Calculated properties

compound	symmetry	system	functional	result	measured
B3 BeS	-	-	PET-OMATPES (a learned potential that was trained on r²SCAN), at its own relaxed structure and not DFT's	atomic volume 14 Å³ per atom	-
hcp Hf	P6_3/mmc, hexagonal	-	r²SCAN+D4	atomic volume 22 Å³ per atom	volume = 22.38 Å³/atom (diffraction)
chalcocyanite (CuSO4)	-	-	DFT (r2SCAN)	lattice parameter a 8.386 Å; unit cell dimension b 6.670 Å; lattice constant c 4.874 Å	a = 8.396, b = 6.676, c = 4.827 Å (single crystal, 100 K, single-crystal X-ray diffraction, on the paper's own axes)
wolframite NiWO4	-	-	DFT (PBEsol)	atomic volume 10 Å³ per atom	volume = 10.65 Å³/atom (diffraction)
rutile-type CoF2	-	-	vdW-DF-cx	elastic tensor component C33 196 GPa; elastic tensor component C44 35.2 GPa; elastic tensor component C66 83.1 GPa	-
trigonal Te	P3_121, trigonal	-	PBE0	lattice parameter a 4.736 Å; lattice constant c 5.769 Å	a = 4.457, c = 5.927 Å (A8 (Se type), hexagonal, 298 K)
Heusler Rh2MnSn	-	-	rev-vdW-DF2	formation energy from the elements -0.4 eV per atom	-
FeSO4	Pnma	-	BEEF-vdW	theoretical E_gap 0.5 eV	-
Tl3PS4	Pnma, orthorhombic	cell and ions relaxed in r2SCAN+rVV10	G0W0 from r²SCAN	theoretical direct band gap 3.12 eV	band gap = 2.0 eV (from S K emission and absorption edges, error 0.2 eV, X-ray emission and absorption)
hashemite (BaCrO4)	-	structure from r2SCAN relaxation	CAM-B3LYP	theoretical E_gap 7.6 eV	optical gap = 2.63 eV (at an unstated temperature)
perovskite BaZrS3	-	cell and ions relaxed in r2SCAN+rVV10	hybrid DFT (HSE06)	theoretical direct band gap 1.80 eV	band gap = 1.78 eV (powder, diffuse reflectance)
Mg10Si3O14(OH)4	Pnn2, orthorhombic	-	DFT (PBE)	bulk modulus B 136 GPa	Mg10Si3O14(OH)4 (superhydrous B, Pnnm): bulk modulus = 153.83 GPa (Hill average of single-crystal elastic constants)